In experiments on ZnMgO2 (alloy, P63mc), the band gap is 4.5 eV (film). An Al dopant on a Zn site (Al_Zn) in ZnMgO2 [P4/nmm, tetragonal] (1/8 substitution) was studied in DFT-PBEsol, where its calculated widest band gap in the vicinity of the Fermi level equals 1.856 eV and its calculated energy gap between occupied and unoccupied states equals 0.000 eV.